Simulation summary

In experiments on GdScS3 (Pnma), the band gap is 2.1 eV (optical band gap). According to HLE17, GdScS3 in Pnma (structure from r2SCAN relaxation) has a calculated bandgap of 0.48 eV.